Computed values

According to DD-PBE0, C5H3Br2N [Fmm2] has a computed Eg (direct) of 6.191 eV.

According to B3PW91, LaTaN2O [Fmmm] has a computed Eg (direct) of 2.022 eV. Experimentally, LaTaN2O (alloy, Imma) has a band gap of 2.0 eV (optical measurement).

According to GGA-PBEsol, β-CsPbBr3 (uniaxially strained by -3% along [001], zero transverse strain) has a computed Eg (direct) of 1.537 eV.

According to HSE06+D3(BJ), C5H12N2S [P2_1/c] (at a pressure of 0.5 GPa) (remark: doubtful: the cell isn't fully relaxed) has a computed Eg (direct) of 5.171 eV and a directionally averaged hole effective mass (harmonic mean) of 3.314 m_e.

According to DD-RSH-CAM, C6H6In2F2O4 [P-1] (at a pressure of 1 GPa) has a computed Eg (direct) of 5.844 eV.

According to HSE, NaGaTe2 [P-4m2] has a computed Eg (direct) of 1.210 eV and a median energy of optical excitations of 5.348 eV.

At the GGA-PBEsol level, Sr2GeO4 [Fddd] (-0.8% uniaxial strain along [100]) shows a computed Eg (direct) of 3.582 eV.

At the HSE level, In2Si2O7 [Fd-3m] (+1% biaxial strain in the (001) plane) shows a computed Eg (direct) of 4.132 eV, a strain energy of 2.956 meV per atom and an average in-plane stress (tensile positive) of 5.169 GPa.

According to GGA-PBEsol, ordered Ga0.2Al0.8N [I-4] (uniaxial strain ∥ [110]: +2%) has a computed Eg (direct) of 3.441 eV.

At the DFT-LDA level, Ba2AlSbO6 [Fm-3m] shows a computed Eg (direct) of 1.451 eV.

According to HSE, OsAsP [P2/m] has a computed Eg (direct) of 1.680 eV.

According to HSE, LiTaS3 [Pnma] ((010) biaxial strain, ε = +1%) has a computed Eg (direct) of 1.565 eV.

At the DD-PBE0 level, CsGeSbCl6 [P312] (fixed CsGeSbBr6 cell) shows a computed Eg (direct) of 4.835 eV.

According to GGA-PBEsol, KBe2BO3F2 [R32] (relaxed from C2) has a computed Eg (direct) of 6.175 eV. When it is measured, the optical gap is 8.43 eV (UV absorption edge).

At the HSE level, CO2 [P4_2/mnm] (at a pressure of 4 GPa) shows a computed Eg (direct) of 9.082 eV.

At the DD-RSH-CAM level, Sc2S2Se [Immm] (under +1.5% shear between [001] and [100]) shows a computed Eg (direct) of 2.840 eV.

At the evGW@r²SCAN level, ordered Zr0.75Ti0.25O2 [P-43m] (at a pressure of 5 GPa) shows a computed Eg (direct) of 6.231 eV.

According to GGA-PBEsol, Sr3GeO [Pnma] (at 2 GPa) has a computed Eg (direct) of 0.215 eV.

At the vdW-DF3-opt2 level, LiGaS2 [I-42d] shows a computed Eg (direct) of 2.852 eV. As measured, LiGaS2 (Pna21) has an optical gap of 4.02 eV (at 80 K, from a Tauc plot of absorption, on a single crystal).

According to MS-PBEl, Se3S2 [Cc] has a computed Eg (direct) of 1.918 eV.

At the SCAN level, C22H4F8O2 [P-1] (at 4 GPa) shows a computed Eg (direct) of 1.881 eV.

According to r²SCAN, ordered Al1.5Ga0.5S2Te [Cm] has a computed Eg (direct) of 0.462 eV.

According to GGA-PBEsol, Mg4HgPbSe4Te2 [Cm] ((010) biaxial strain, ε = -3%) has a computed Eg (direct) of 1.381 eV.

At the DD-RSH-CAM level, LiCoC4O4 [P-43m] (at 8 GPa) shows a computed Eg (direct) of 7.486 eV.

At the HSE level, Ag2AsOF5 [Imm2] ((001) biaxial strain, ε = -2%) shows a computed Eg (direct) of 3.321 eV, a median energy of optical excitations of 13.11 eV, a strain energy of 3.019 meV per atom and an average in-plane stress (tensile positive) of -1.170 GPa.

According to HSE06+D3(BJ), ordered Zr0.5Ti0.5Se2 [P2/m] (remark: doubtful: the gap is so narrow that the bands may be crossed or inverted) has a computed Eg (direct) of 0.371 eV.

According to MS1, Ti2N2S [Cmc2_1] (uniaxial strain ∥ [001]: +1%) has a computed Eg (direct) of 1.721 eV.

According to HSE, Sr2NaAuO4 [P4/mmm] has a computed Eg (direct) of 3.170 eV.

At the HSE level, Cu2ZnSiSe2Te2 [C2] shows a computed Eg (direct) of 1.393 eV and a directionally averaged hole effective mass (harmonic mean) of 0.300 m_e.

According to vdW-DF-C09, Al2TiO5 [Pnnm] (at a pressure of 5 GPa) has a computed Eg (direct) of 3.770 eV.

According to GW (G0W0@r²SCAN), Na3Ag3As2 [R-3m] has a computed Eg (direct) of 0.915 eV and a median energy of optical excitations of 2.759 eV.

At the SCAN0 level, ramsdellite TiO2 [Pnma] (-1.2% uniaxial strain along [001]) shows a computed Eg (direct) of 5.338 eV. In the lab, unstrained TiO2 (anatase, I41/amd) shows a smallest direct gap of 3.98 eV (experiment quoted from earlier work).